Simulation summary

At the r²SCAN level, monoclinic YW₄B (P2₁/m, #11) shows a mean atomic volume of 17 Å³/atom.
At the r²SCAN level, C15 CaIr₂ shows a mean atomic volume of 18 Å³/atom.
At the r²SCAN+rVV10 level, IrPtSnSiSb (P21/c) shows a mean atomic volume of 20 Å³/atom.
According to r²SCAN, cubic Mg₃PN (Pm3̄m, #221) has a mean atomic volume of 14 Å³/atom.
At the r²SCAN level, Al2Ge (P21/m) shows a mean atomic volume of 19 Å³/atom.
At the r²SCAN level, monoclinic Ti₂RuO₆ (P2₁/c, #14) shows a mean atomic volume of 10 Å³/atom.
According to r²SCAN, tetragonal SrIn₂GeO₆ (I4₁/acd, #142) has a mean atomic volume of 13 Å³/atom.
According to r²SCAN+rVV10, trigonal Ge₂Te (P3̄m1, #164) has a mean atomic volume of 26 Å³/atom.
According to r²SCAN+rVV10, hexagonal In₂V₂Te₅ (P6̄m2, #187) has a mean atomic volume of 30 Å³/atom.
According to r²SCAN, monoclinic Ni₃Mo₈N₁₂ (C2/m, #12) has a mean atomic volume of 11 Å³/atom.
At the r²SCAN+rVV10 level, trigonal Rb₃Sb₂I₆Br₃ (P3̄m1, #164) shows a mean atomic volume of 41 Å³/atom.
According to r²SCAN+rVV10, monoclinic CuHg₃AlO₅ (P2₁, #4) has a mean atomic volume of 14 Å³/atom.
According to HSE, triclinic K₈Sr₂W₄ReO₂₀(AsO₄) (P1, #1) (non-spin-polarized) has a mean atomic volume of 20 Å³/atom.
According to r²SCAN, orthorhombic SrO₂ (Immm, #71) has a mean atomic volume of 15 Å³/atom. In experiments on SrO2 (I4/mmm), the volume is 13.76 Å³/atom (diffraction).
According to r²SCAN+rVV10, monoclinic Cs₃Cd₂NbS₆ (C2/c, #15) has a mean atomic volume of 33 Å³/atom.
According to r²SCAN+rVV10, delafossite CuNbN₂ has a mean atomic volume of 12 Å³/atom.
At the r²SCAN level, orthorhombic WCoNi₂ (Pmmn, #59) shows a mean atomic volume of 12 Å³/atom.
According to r²SCAN, orthorhombic B₃O₃N (Pmc2₁, #26) has a mean atomic volume of 7 Å³/atom.
At the r²SCAN+rVV10 level, triclinic CuAgBi (P1, #1) shows a mean atomic volume of 21 Å³/atom.
At the r²SCAN level, monoclinic MgOs₂O₆ (C2/m, #12) shows a mean atomic volume of 11 Å³/atom.
At the r²SCAN+rVV10 level, monoclinic SrHfS₃ (C2/m, #12) shows a mean atomic volume of 24 Å³/atom.
At the r²SCAN level, SrHf2CoP4 (C2/m) shows a mean atomic volume of 20 Å³/atom.
At the r²SCAN+rVV10 level, triclinic YAl₃Se₆ (P1, #1) shows a mean atomic volume of 26 Å³/atom.
According to r²SCAN+rVV10, triclinic Ga₂RuO₇ (P1̄, #2) has a mean atomic volume of 12 Å³/atom.
At the r²SCAN+rVV10 level, triclinic YZn₃GaBi₄ (P1, #1) shows a mean atomic volume of 25 Å³/atom.
At the r²SCAN level, orthorhombic ZrGe₇ (Pmma, #51) shows a mean atomic volume of 21 Å³/atom.
According to r²SCAN, monoclinic YGaO₃ (C2/c, #15) has a mean atomic volume of 13 Å³/atom.
According to r²SCAN+rVV10, monoclinic LaBiPdS₅ (P2₁, #4) has a mean atomic volume of 22 Å³/atom.
According to r²SCAN+rVV10, monoclinic La₃As₄ (P2/c, #13) has a mean atomic volume of 28 Å³/atom.
According to GGA-PBEsol, hexagonal Ti₃Mn₅Al (P6₃/mcm, #193) has a mean atomic volume of 13 Å³/atom.
According to r²SCAN+rVV10, hexagonal Pt₃Se₂ (P6̄2m, #189) has a mean atomic volume of 19 Å³/atom.
At the r²SCAN level, tetragonal FeRh₂ (I4/mmm, #139) shows a mean atomic volume of 13 Å³/atom.